First-principles data

Cs4PbCl6 [R-3c], -1.6% biaxial strain in the (11-20) plane by GGA-PBEsol → calculated minimum direct energy gap 4.203 eV [expt.: unstrained Cs4PbCl6 (R-3c): optical gap 4.17 eV (polycrystal, optical absorption)]